CoPt3Ni2Ta3 [Imm2] / MACE-MPA-0 (machine-learned potential) / average volume per atom 15 Å3/atom
Nb2TiWC4 [P3m1] / DFT (PBEsol) / lowest zone-centre optic mode frequency (negative when imaginary) 95.90 cm-1
Hf₂Mg₂SbAs [Cmcm], -1% biaxial strain in the (001) plane / r2SCAN+D3(BJ)-ATM / DOS near E_F (about ±0.4 eV) 0.402 states/eV per atom / energy relative to the unstrained structure 2.878 meV per atom / half-trace of the in-plane stress tensor (compression negative) -2.223 GPa
C₁₀H₁₂As₂O₄ [P1̄] / rVV10 / average electron effective mass 1.94 mₑ
Cs2SrTe2O8 [R-3m] / MS0 / formation enthalpy -1.7 eV/atom
trilithium vanadate (Li₃VO₄) [I4/mmm] / HSE06 hybrid DFT / calculated min. direct gap 1.434 eV; vs measured: Li3VO4 (Pmn21): optical gap = 3.87 eV (single crystal, UV-visible transmission edge)
C₇H₅F₂NO [P2₁], at 6 GPa / HSE06+BSE / binding energy E_bind of the lowest momentum-direct exciton 1.495 eV / refractive index at λ = 589 nm from the Bethe–Salpeter equation 1.998
Cu₂CoSc₃ [P4/mmm] / MACE-MPA-0 (machine-learned potential) / formation enthalpy -0.3 eV/atom
Sn3Pb3S2Te4 [Pm], -1% uniaxial strain along [100] / N12 (remark: doubtful: the gap is so narrow that the bands may be crossed or inverted) / calculated min. direct gap 0.098 eV
Ag₂Au₈NbTa [P4/mmm], -1.5% uniaxial strain along [001] / PET-OMat-S (machine-learned potential) / average volume per atom 18 Å3/atom
Bi₄Ni₄TiZrMg₂ [I4̄] / HSE06 hybrid DFT / calculated E_gap 0.4 eV
VWGe [P4/nmm] / DFT-LDA (remark: doubtful: it includes the strain energy of another functional's geometry) / formation enthalpy 0.0 eV/atom
Nb2Ni2Zn3 [C2/m], +2% uniaxial strain along [010] / r2SCAN meta-GGA / longest Ni bond length in the first coordination shell 2.784 Å / strain averaged over the two transverse directions -0.736 %
SnTiHfS₆ [R3̄], R-3 order with 100% unlike pairs / M11 / calculated E_gap 6.4 eV
SFWO (Sr₂FeWO₆) [Fm3̄m], no spin / HSE06 hybrid DFT / calculated E_gap 2.5 eV
carbon diselenide (CSe₂) [P4₂/mnm] / rev-vdW-DF2 / average volume per atom 30 Å3/atom